Calculated properties

According to DFT-PBEsol, a neutral Bi vacancy (V_Bi) (site 1 of 2) in CaBi2RuO6 [R3] (30-atom supercell, referenced to the pure elements) has an E_form of 1.8 eV.
According to rVV10, a sheet of RuSe2 [C2/m] (2 layers) has an energy of cleavage of 0.5 J m⁻².
According to hybrid DFT (HSE06), the (100) SrAuZnSi2 surface [I-4m2] (8.5 Å slab) has a DOS within ~0.2 eV of E_F of 0.298 states/eV per atom.
At the DFT (r2SCAN) level, ZnGa2Se4 (zinc selenogallate) [Fd-3m] shows a Hill shear modulus of 30.73 GPa, a Hill-averaged Young's modulus of 80.95 GPa, a second-order elastic constant C11 of 92.28 GPa, a second-order elastic constant C12 of 64.55 GPa, a second-order elastic constant C44 of 51.93 GPa and a Poisson's ratio (Hill) of 0.317.
At the HISS level, Fe-site Pt (Pt_Fe) in D019 Fe3Ga (5.56% Pt-doped) shows a DOS within ~0.4 eV of E_F of 0.250 states/eV per atom, a spin polarization near E_F of -7.38 %, a net spin magnetic moment per cell of 50.98 μB and a highest spin moment of any atom of 3.239 μB.
According to r2SCAN+rVV10, S substituting for Br in a sheet of CdMn2Br6 (1 in 24) has a net spin magnetic moment per cell of 39 μB and a highest spin moment of any atom of 4.605 μB.
According to DFT (r2SCAN), the (110) YRhPdZn surface [F-43m] (4.5 Å slab) has a work function φ of 3.4 eV.
At the SCAN+rVV10 level, a neutral N interstitial (N_i) in YPdAl5 [P4/mmm] (28-atom supercell, referenced to the pure elements) (remark: doubtful: it includes the strain energy of another functional's geometry) shows an E_form of -1.4 eV.
According to hybrid DFT (HSE06), the (11-20) NiAs-type cobalt monoantimonide surface [P6_3/mmc] (9.6 Å slab) has a work function φ of 5.0 eV.
According to DFT (r2SCAN), Ti2NiPd [Cmmm] has a lattice constant a of 3.960 Å, a unit-cell parameter b of 3.962 Å, a unit-cell parameter c of 7.272 Å, a calculated density of 7.593 g/cm^3, an average nearest-neighbor distance of 2.645 Å and a mean bond length at the Ni site for 12-fold coordination of 2.668 Å.
At the r2SCAN+SOC level, the (11-20) Hf2ZrC2N surface [P-3m1] (9.8 Å slab) (remark: doubtful: it includes the strain energy of another functional's geometry) shows a γ_surf of 3.5 J m⁻².
According to MS-B86bl, the (110) surface of Co3Cu [P4/mmm] (8.7 Å film) has a work function φ of 4.3 eV.
According to DFT (LDA), the (11-20) MgSc4PdCu2 surface [R-3m] (7.0 Å slab) has a work function φ of 3.2 eV.
According to DFT-PBEsol, V3Cu2 [I4/mmm] has a DOS within ~0.2 eV of E_F of 0.725 states/eV per atom, a Hill shear modulus of 73.48 GPa, a Hill-averaged Young's modulus of 195.4 GPa, a second-order elastic constant C11 of 269.4 GPa, a second-order elastic constant C12 of 168.5 GPa and a second-order elastic constant C13 of 134.6 GPa.
At the r2SCAN-L level, Sc3Se2S2 [C2/m] shows a DOS within ~0.2 eV of E_F of 0.315 states/eV per atom.
At the DFT-PBEsol level, a neutral Ni vacancy (V_Ni) in CaNiCuSi2 [I-4m2] (25-atom supercell, referenced to the pure elements) shows an E_form of 1.8 eV.
According to HISS, CuCdAlS3 [Cm] (remark: doubtful) has a harmonic mean of the directional hole effective masses of 0.942 m_0.
When Mo2C (phase not stated) is measured, the work function is 4.74 eV. At the HISS level, the (11-20) surface plane of Mo2C (molybdenum hemicarbide) [R-3m] (5.9 Å slab) shows a work function φ of 4.0 eV.
As measured, Lu5Ir2 (C2/c) has a volume of 23.72 Å³/atom (diffraction). According to r2SCAN+SOC, Lu5Ir2 [C2/c] has a volume of 24 A^3/atom.
At the DFT (r2SCAN) level, HfZrCN [P3m1] shows a DOS within ~0.4 eV of E_F of 0.237 states/eV per atom.
At the DFT (r2SCAN) level, the (101) Nb4Ir5Zn surface [P4/mmm] (8.5 Å slab) shows a DOS within ~0.2 eV of E_F of 0.856 states/eV per atom.
At the MACE-MPA-0 (machine-learned potential) level, Mn-site Mo (Mo_Mn) in orthorhombic MnAl6 (1 of 4 replaced) shows a ΔE_sub of 0.4 eV.
At the WC level, the (001) Ca4Mg surface [P-42_1c] (11.5 Å slab) shows a DOS within ~0.2 eV of E_F of 1.123 states/eV per atom.
At the DFT-PBEsol level, the (10-10) ScZnIn surface [P-62m] (6.6 Å slab) shows a DOS within ~0.2 eV of E_F of 0.965 states/eV per atom.